* ordered Nb0.8Ta0.2W0.4Mo0.6 in Amm2: PET-OMat-S (machine-learned potential) volume per atom 17 Å3/atom
* NbWMo2Ge4Si4 in P1: SevenNet-l3i5 (machine-learned potential) volume per atom 15 Å3/atom
* AgHgLi6 in P4/mmm: PBE volume per atom 17 Å3/atom
* Si2SnGe in P21/m: PBE volume per atom 25 Å3/atom
* AlGaP2 in P-4m2: LDA volume per atom 20 Å3/atom
* double perovskite Ba2NiWO6: PET-OMat-S (machine-learned potential) volume per atom 14 Å3/atom [expt.: volume 13.12 Å³/atom (diffraction)]
* ZnSnO3 in C2/m: PBE volume per atom 13 Å3/atom
* CdCl2 in R-3m: PBE+D4 volume per atom 25 Å3/atom [expt.: volume 24.94 Å³/atom (diffraction)]
* hexagonal WO3 in P6/mmm: PBEsol volume per atom 15 Å3/atom [expt.: volume 14.99 Å³/atom (diffraction)]
* MgSn5O6 in Pmm2: rVV10 volume per atom 19 Å3/atom
* B1 NaF: PBE volume per atom 13 Å3/atom [expt.: volume 12.49 Å³/atom (341 K, diffraction)]
* ordered BaZr0.5Ti0.5O3 in Fm-3m: rigid-ion Morse (force field) volume per atom 14 Å3/atom
* ScBr2Cl in Pm: PBEsol volume per atom 31 Å3/atom
* Sr3NBi in Pm-3m: PET-OMAD-S (machine-learned potential) volume per atom 28 Å3/atom
* ZrSnSSe3 in Cm: PBE+D3(BJ) volume per atom 25 Å3/atom
* alpha-cristobalite SiO2: Vashishta (force field) volume per atom 14 Å3/atom [expt.: volume 14.35 Å³/atom (diffraction)]